Computed values

- Fe$_{3}$Ge$_{3}$HfRu$_{3}$Ti$_{2}$ in Imm2: DFT-HSE06 atomic volume 13.2 Å³/atom
- AlMoN$_{2}$Ti$_{2}$ in Imm2, 8 GPa: HISS (remark: doubtful: the cell may not be fully relaxed) atomic volume 11.3 Å³/atom
- MoCu in Pmmn: PET-MAD-S 1.6 (machine-learned potential) atomic volume 14.0 Å³/atom
- MoVS3Te in P3m1: HSE06+D3(BJ) atomic volume 18.0 Å³/atom
- Y2Rh6BC in Fm-3m: HISS atomic volume 14.1 Å³/atom
- GeLi$_{2}$S$_{2}$Se$_{2}$Th in P2/m: DFT-HSE06 atomic volume 22.3 Å³/atom
- BBaPRu$_{2}$ in I4mm: DFT-r2SCAN atomic volume 18.8 Å³/atom
- Au$_{4}$HfMn in C2/m: DFT-r2SCAN atomic volume 17.7 Å³/atom
- Cu$_{2}$HgSeSnTe$_{3}$ in Cm: DFT-PBEsol atomic volume 28.1 Å³/atom
- GaLa$_{4}$PS$_{2}$ in P2/m: PET-OMat-S (machine-learned potential) atomic volume 27.4 Å³/atom
- tetragonal LaO$_{4}$V, 3 GPa: CHGNet 0.3.0 (machine-learned potential) atomic volume 15.1 Å³/atom; vs experiment: LaO4V (P21/c) at ambient pressure: volume = 13.91 Å³/atom (diffraction)
- S$_{4}$Se$_{6}$SiSn$_{4}$ in P3m1: rVV10 atomic volume 24.7 Å³/atom
- BaNiO3 in No. 186, ε_[11-20] = +1.5%, uniaxial: mBEEF atomic volume 13.6 Å³/atom; vs experiment: unstrained BaNiO3 (P63mc): volume = 13.20 Å³/atom (diffraction)
- AsGa$_{2}$In$_{2}$P$_{3}$ in P-4m2: PET-OMAD-S (machine-learned potential) atomic volume 23.3 Å³/atom
- Ge$_{5}$Si in I-4m2, ε$_{biax}$ = +1.6% in the (001) plane: PET-MAD-S 1.6 (machine-learned potential) atomic volume 22.8 Å³/atom
- F$_{6}$FeLi in R-3: DFT (LDA) atomic volume 10.0 Å³/atom
- CaPRh in I4$_{1}$md: TM atomic volume 18.8 Å³/atom
- ordered Mg$_{0.75}$Zn$_{0.25}$Se in Cm: MACE-MPA-0 (machine-learned potential) atomic volume 26.4 Å³/atom
- L10 AuCu in P4/mmm, +2% uniaxial deformation along [110]: DFT-HSE06 (remark: doubtful: it relaxed to a cell whose proportions differ from the given one's by over 8%) atomic volume 14.9 Å³/atom; vs experiment: unstrained AuCu (P4/mmm): volume = 14.39 Å³/atom (diffraction)
- PdSe$_{2}$ in P2$_{1}$/c: WC (remark: doubtful: the cell's symmetry or starting geometry may have kept it from a lower structure) atomic volume 20.6 Å³/atom; vs experiment: PdSe2 (Pbca): volume = 21.20 Å³/atom (diffraction)
- Cl$_{6}$Na$_{2}$Th in P-31m: rVV10 atomic volume 28.2 Å³/atom
- Mg$_{2}$SnTe$_{4}$Tl$_{2}$ in C2/m: DFT-HSE06 atomic volume 34.0 Å³/atom
- BaSrRh4Ge2As2 in Amm2: HISS atomic volume 20.3 Å³/atom
- CoNb$_{2}$Ni$_{3}$ in R-3m, 7.5 GPa: DFT-PBEsol atomic volume 12.1 Å³/atom
- Lu$_{3}$MgO in Pm-3m: DFT (LDA) atomic volume 19.3 Å³/atom
- Mg$_{2}$NiSc$_{2}$ in I4/mmm, ε$_{biax}$ = -1% in the (001) plane: OFR2 atomic volume 19.6 Å³/atom
- ordered Ge$_{0.75}$Si$_{0.25}$C in P-6m2: r²SCAN+rVV10 atomic volume 15.1 Å³/atom
- BeBi$_{2}$Cs$_{2}$K$_{2}$ in R3m: r²SCAN+SOC atomic volume 48.3 Å³/atom
- La2CoRh2Ni in C2/m: MACE-MPA-0 (machine-learned potential) atomic volume 17.9 Å³/atom
- ordered Na$_{0.5}$Li$_{1.5}$S in P-4m2: MACE-MPA-0 (machine-learned potential) atomic volume 17.9 Å³/atom
- ordered Mg$_{0.75}$Zn$_{0.25}$O in R-3m: DFT (LDA) atomic volume 9.3 Å³/atom
- Cd3Se2Te in I-4m2: PET-OMat-S+D3(BJ) (machine-learned potential) atomic volume 30.6 Å³/atom